Crystal; Space group; Case; Theory; Remark; Result; experimental value
NiCo4Fe5; Cmmm, no. 65; -; RPBE; -; magnetization M 2.1 μB/atom; NiCo4Fe5 (alloy, Im-3m): saturation moment per atom 2.126 μB (300 K, VSM saturation at room temperature)
gold; Fm-3m, no. 225; -; r²SCAN; -; mean atomic volume 18 A^3/atom; volume 16.96 Å³/atom (diffraction)
ordered Sn0.375Ge0.625; Pm, no. 6; -0.5% equibiaxial strain in (001); RPBE; -; mean atomic volume 30 A^3/atom; -
lead monotelluride; P6_3/mmc, no. 194; -; WC; -; mean atomic volume 41 A^3/atom; PbTe (Fm-3m): volume 33.61 Å³/atom (298 K, diffraction)
CsCl-type RuSc; -; P = 4 GPa; PBEsol; -; "near-Fermi-level density of states (DOS, window half-width ≈ 0.2 eV) 0.894 states/eV per atom; average electron speed at the Fermi level 5.287 10⁵ m/s; melting temperature 2058 K"; RuSc (B2, Pm-3m) at ambient pressure: melting point 2473 K
Ga2Ag2SeS3; P1, no. 1; (001)-plane biaxial strain: +2.4%, cell clamped out of plane; PBEsol; -; theoretical bandgap 0.0 eV; -
BiInSb2Te6; R3m; at 1 GPa; PBE+D3(BJ); -; "unit cell dimension a 4.277 angstrom; c-axis lattice parameter 58.57 angstrom; ρ 7.157 g/cc; mean nearest-neighbour distance 3.010 angstrom; shortest Bi–neighbor distance in the first coordination shell 3.043 angstrom; longest Bi–neighbour distance in the first coordination sphere 3.231 angstrom"; -
SnCuO2; -; free-standing 2D crystal, in-plane uniaxial ε = +0.8%, ⊥ shortest lattice translation; optB86b-vdW; doubtful; near-Fermi-level density of states (DOS, window half-width ≈ 0.2 eV) 0.260 states/eV per atom; -